Computed values

[DFT-PBEsol] NaCl-type LaS, under biaxial strain of +3% in the (001) plane: density of states N(E) averaged over approximately EF ± 0.2 eV = 0.602 states/eV per atom, average electron speed at the Fermi level = 6.591 10⁵ m/s, intraband plasma frequency ωp (isotropic average) = 5.579 eV, ab-plane unscreened plasma frequency = 5.453 eV, c-axis Drude plasma frequency = 5.822 eV, product of resistivity and electron mean free path, averaged over directions = 11.58 10⁻¹⁶ Ω m²
[DFT-PBEsol] AlB2-type TiB2 [P6/mmm]: density of states N(E) averaged over approximately EF ± 0.2 eV = 0.124 states/eV per atom, intraband plasma frequency ωp (isotropic average) = 3.587 eV, ab-plane unscreened plasma frequency = 3.693 eV, c-axis Drude plasma frequency = 3.365 eV, product of resistivity and electron mean free path, averaged over directions = 22.95 10⁻¹⁶ Ω m², product of resistivity and electron mean free path in the ab plane = 21.08 10⁻¹⁶ Ω m²
[DFT-r2SCAN] ordered W0.5Mo0.5N [Imm2]: density of states N(E) averaged over approximately EF ± 0.2 eV = 0.511 states/eV per atom, average electron speed at the Fermi level = 5.957 10⁵ m/s, intraband plasma frequency ωp (isotropic average) = 7.247 eV, product of resistivity and electron mean free path, averaged over directions = 6.158 10⁻¹⁶ Ω m²
[PW91] Y2C [R-3m], at 4.5 GPa: density of states N(E) averaged over approximately EF ± 0.2 eV = 0.918 states/eV per atom, average electron speed at the Fermi level = 2.284 10⁵ m/s
[DFT-PBEsol] cubic Ti3Sb: density of states N(E) averaged over approximately EF ± 0.2 eV = 1.635 states/eV per atom, Hill-averaged shear modulus GH = 28.10 GPa, modulus of elasticity (Hill average) = 78.62 GPa, C11 = 223.1 GPa, C12 = 83.18 GPa, C44 = 13.59 GPa
[DFT-PBE] C1 Mo1 Ti1 [R3m], using the TiTaC cell parameters: density of states N(E) averaged over approximately EF ± 0.2 eV = 0.739 states/eV per atom, average electron speed at the Fermi level = 2.454 10⁵ m/s
[DFT-PBEsol] CsCl-type TiRe: density of states N(E) averaged over approximately EF ± 0.2 eV = 0.748 states/eV per atom, average electron speed at the Fermi level = 6.261 10⁵ m/s, Hill-averaged shear modulus GH = 86.37 GPa, modulus of elasticity (Hill average) = 232.4 GPa, C11 = 388.6 GPa, C12 = 181.5 GPa
[DFT-r2SCAN] fluorite-type LaH2 [Fm-3m]: density of states N(E) averaged over approximately EF ± 0.2 eV = 0.305 states/eV per atom, average electron speed at the Fermi level = 5.327 10⁵ m/s, intraband plasma frequency ωp (isotropic average) = 3.974 eV, product of resistivity and electron mean free path, averaged over directions = 17.31 10⁻¹⁶ Ω m²; vs experimental value: LaH2 (Fm-3m): plasma energy = 3.88 eV (film, ellipsometry)
[DFT (LDA)] B2 VRu [Pm-3m], +5.4% shear strain between [001] and [110]: density of states N(E) averaged over approximately EF ± 0.2 eV = 1.594 states/eV per atom, average electron speed at the Fermi level = 3.017 10⁵ m/s
[DFT-PBEsol] rock-salt ZrN [Fm-3m]: density of states N(E) averaged over approximately EF ± 0.2 eV = 0.324 states/eV per atom, average electron speed at the Fermi level = 10.42 10⁵ m/s, Hill-averaged shear modulus GH = 157.9 GPa, modulus of elasticity (Hill average) = 396.5 GPa, C11 = 583.4 GPa, C12 = 113.5 GPa; vs experimental value: shear modulus = 160 GPa, Young's modulus = 510 GPa (fcc), C11 = 471 GPa (rock salt), C12 = 88 GPa (rock salt)
[DFT-r2SCAN] 211 MAX phase Nb2AlC, under biaxial strain of -4.5% in the (10-10) plane: density of states N(E) averaged over approximately EF ± 0.2 eV = 0.340 states/eV per atom, E(ε) − E(0) = 72.53 meV atom⁻¹, mean biaxial stress (tension positive) = -18.54 GPa
[DFT-PBEsol] ScCu2Al [Fm-3m]: density of states N(E) averaged over approximately EF ± 0.2 eV = 0.391 states/eV per atom, average electron speed at the Fermi level = 5.618 10⁵ m/s, Hill-averaged shear modulus GH = 53.15 GPa, modulus of elasticity (Hill average) = 138.7 GPa, C11 = 162.9 GPa, C12 = 95.78 GPa
[PBE+D3] CaCuO2 [P4/mmm]: density of states N(E) averaged over approximately EF ± 0.2 eV = 0.179 states/eV per atom, average electron speed at the Fermi level = 6.612 10⁵ m/s
[DFT (LDA)] W [P6/mmm]: density of states N(E) averaged over approximately EF ± 0.2 eV = 1.279 states/eV per atom, average electron speed at the Fermi level = 3.865 10⁵ m/s
[PBE+SOC] L12 Zr3Al, at 6 GPa: density of states N(E) averaged over approximately EF ± 0.2 eV = 0.678 states/eV per atom, average electron speed at the Fermi level = 3.656 10⁵ m/s
[DFT (LDA)] C1 Ti1 W1 [Cmmm], using the HfTiC cell parameters: density of states N(E) averaged over approximately EF ± 0.2 eV = 0.601 states/eV per atom
[DFT-PBE] Au1 Pd2 Sn1 [P-6m2]: density of states N(E) averaged over approximately EF ± 0.2 eV = 0.332 states/eV per atom, average electron speed at the Fermi level = 6.594 10⁵ m/s
[DFT-PBEsol] Zr2Ni [I4/mcm], at 3 GPa: density of states N(E) averaged over approximately EF ± 0.2 eV = 0.998 states/eV per atom, intraband plasma frequency ωp (isotropic average) = 3.581 eV, ab-plane unscreened plasma frequency = 3.687 eV, c-axis Drude plasma frequency = 3.359 eV, product of resistivity and electron mean free path, averaged over directions = 11.25 10⁻¹⁶ Ω m², product of resistivity and electron mean free path in the ab plane = 10.69 10⁻¹⁶ Ω m²
[DFT-PBEsol] N1 Ru1 W1 [P4/nmm]: density of states N(E) averaged over approximately EF ± 0.2 eV = 0.680 states/eV per atom
[DFT-PBEsol] Mo1 Si1 W1 [F-43m]: density of states N(E) averaged over approximately EF ± 0.2 eV = 0.729 states/eV per atom, average electron speed at the Fermi level = 5.050 10⁵ m/s
[DFT-PBE] C3 Hf1 Nb1 Ta1 [I4mm]: density of states N(E) averaged over approximately EF ± 0.2 eV = 0.322 states/eV per atom
[SCAN] full-Heusler ZrNi2In: density of states N(E) averaged over approximately EF ± 0.2 eV = 0.749 states/eV per atom, average electron speed at the Fermi level = 3.508 10⁵ m/s
[DFT-r2SCAN] Ge1 Mo1 W1 [I-4m2]: density of states N(E) averaged over approximately EF ± 0.2 eV = 0.677 states/eV per atom, intraband plasma frequency ωp (isotropic average) = 5.017 eV, ab-plane unscreened plasma frequency = 4.701 eV, c-axis Drude plasma frequency = 5.595 eV, product of resistivity and electron mean free path, averaged over directions = 11.02 10⁻¹⁶ Ω m², product of resistivity and electron mean free path in the ab plane = 12.58 10⁻¹⁶ Ω m²
[DFT-PBE] Au2 Na1 [P6/mmm]: density of states N(E) averaged over approximately EF ± 0.2 eV = 0.238 states/eV per atom, average electron speed at the Fermi level = 12.80 10⁵ m/s